Simulation summary

[r²SCAN] TiAl (Pnma): computed band gap = 0.0 eV; vs experiment: TiAl (P4/mmm): band gap = 0 eV (metallic, no gap)
[HSE06] SrMnSn (P4/nmm), on the lattice of BaMnSn: computed band gap = 0.3 eV